When a neutral carbon-on-nitrogen antisite in TiHf2C2N (space group #156) (calculated in a cell of 24 atoms) is calculated with DFT (r2SCAN), the average DOS within approximately ±0.4 eV of the Fermi level is 0.191 states/eV per atom.
When Np (space group #129) is calculated with PET-OMat-S (machine-learned potential), the volume per atom is 18.5 Å³ per atom. As measured, Np (Pnma) has a volume of 19.22 Å³/atom (diffraction).
When the Sc-Mo-Al compound Sc4MoAl3 (space group #139) is calculated with hybrid DFT (HSE06), the formation energy is -0.42 eV atom⁻¹.
When the neutral gold vacancy (site 2 of 2) in Pd-Au-In compound PdAu2In (space group #119) (32-atom supercell, elemental reference states) is calculated with PET-MAD-S 1.6 (machine-learned potential), the energy of formation is 0.50 eV.
When double perovskite La2ZnPtO6 (010) (slab thickness = 5.7 Å) is calculated with DFT (r2SCAN), the specific surface energy is 1.50 J/m2.
We ran MACE-MPA-0 (machine-learned potential) on the neutral indium vacancy in Hf-Pd-In compound HfPd6In (space group #123) (32-atom supercell, elemental reference states) and found that its energy of formation is 2.81 eV.
We ran hybrid DFT (HSE06) on barium replacing lanthanum in lanthanum rhodium silicide (LaRhSi2) (space group #15) (1 out of 8) and found that its average DOS within approximately ±0.4 eV of the Fermi level is 0.417 states/eV per atom.
When ordered Zr2Ga0.5Al0.5 (space group #124) is calculated with SCAN+rVV10, the average DOS within approximately ±0.4 eV of the Fermi level is 1.091 states/eV per atom.
We ran hybrid DFT (HSE06) on a (001)-oriented slab of lanthanum bismuth oxide (LaBiO4) (~10 Å thick, indexed on the ordered crystal's axes) and found that its computed band gap E_g is 1.92 eV.
We ran PBEsol+D3(BJ) on In8TeSeS2 (space group #8) (remark: doubtful: it includes the strain energy of another functional's geometry) and found that its mixing enthalpy with respect to C2/m In4TeS and C2/m In4SeS is 6.887 meV atom⁻¹.
We ran hybrid DFT (HSE06) on platinum selenide (PtSe) (space group #84) and found that its computed direct gap E_g,dir is 1.152 eV.
We ran DFT (r2SCAN) on the (001) surface plane of magnesium titanium oxide (MgTi4O8) (space group #216) (slab thickness = 4.2 Å) and found that its mean nearest-neighbour (NN) spacing is 1.890 Å, its slab thickness between the outermost nuclei is 2.129 Å and its shortest nearest-neighbor distance is 1.861 Å.
We ran DFT (r2SCAN) on SiO2 (space group Cc) and found that its computed largest spacing between adjacent energy levels near the Fermi level is 6.330 eV and its computed energy separation between the highest filled and lowest empty states is 6.330 eV. Experimentally, SiO2 (quartz, P3121) has a band gap of 9.0 eV (approximate).
When zinc replacing tantalum in barium bismuth tantalum oxide (Ba2BiTaO6) (space group #148) (1 out of 4) is calculated with DFT (r2SCAN) (remark: doubtful), the total spin magnetic moment of the cell is 0.333 μB and the largest on-site spin moment is 0.034 μB.
When a (100)-oriented slab of EuTiO3Cl (roughly 9 angstroms thick) is calculated with vdW-DF2, the magnetic moment is 1.00 μB/atom.
We ran TM on neutral copper in an interstitial position in ordered HfSe1.5Te0.5 (space group #8) (36-atom supercell, elemental reference states) (remark: doubtful: it includes the strain energy of another functional's geometry) and found that its energy of formation is 0.63 eV.